Crystal & Symmetry & Case & Method & Remark & Result & measured \\
\hline
ScPbSbBr2 & P-6m2 & - & LDA & - & computed band-gap energy 0.44 eV & - \\
rhombohedral AgNiAsCl & R3m, No. 160 & (0001)-plane biaxial strain: +0.8% & PBE & - & a 3.449 Å; unit-cell edge length c 21.93 Å; density 6.104 g/cm³; mean nearest-neighbour (NN) spacing 2.461 Å; min. Cl–1NN distance 2.476 Å; distance from Cl to its farthest first-shell neighbor 2.591 Å & - \\
HfTaNb4N6 & P3m1 & - & MACE-MPA-0 (machine-learned potential) & without LO-TO splitting & top zone-centre optical mode 547 cm^-1 & - \\
tetragonal copper cobalt oxide Cu$_6$CoO$_4$ & P4$_2$/nmc, No. 137 & - & PBE+U & - & magnetic moment 0.00 Bohr magnetons per atom & - \\
orthorhombic intermetallic PdNi$_3$ & Cmmm, No. 65 & - & revPBE & - & magnetic moment 0.58 Bohr magnetons per atom & Ni0.75Pd0.25 (alloy, Fm-3m): saturation moment per atom 0.59 μB \\
cubic strontium copper ruthenium oxide SrCu$_3$Ru$_4$O$_{12}$ & Im$\bar{3}$, No. 204 & - & PBE & - & average volume per atom 10.5 Å³/atom & - \\
L21 FeCo$_2$Ge & - & - & PBEsol & - & average Fermi velocity 2.504 10⁵ m/s; highest spin magnetic moment among all atomic sites 2.749 μB & - \\
alpha-cristobalite silica & - & - & LDA & - & computed direct gap E$_g$,dir 5.505 eV & SiO2 (P42/mnm): optical gap 8.75 eV (single crystal, 290 K, optical absorption threshold) \\
rhombohedral Co$_3$Ge$_2$Se$_2$ & R$\bar{3}$m, No. 166 & -1.2% strain applied along the [0001] axis & PBEsol & - & average volume per atom 14.2 Å³/atom & - \\
trigonal Sn$_3$SSe$_2$ & P$\bar{3}$m1, No. 164 & - & vdW-DF-C09 & - & minimum optical phonon frequency ω$_{min}$ at the Γ point (imaginary modes negative) 45.59 cm^-1 & - \\
rhombohedral strontium nitride chloride & R$\bar{3}$m, No. 166 & (0001)-plane biaxial strain: -4.5% & PET-MAD-S 1.6 (machine-learned potential) & - & E$_{strain}$ 36.70 meV/atom; half-trace of the in-plane stress tensor (compression negative) -5.891 GPa & - \\
defect stannite zinc indium selenide & - & - & HSE06 & - & computed direct gap E$_g$,dir 1.695 eV & ZnIn2Se4 (I-42m): band gap 1.82 eV (film, 293 K, optical absorption) \\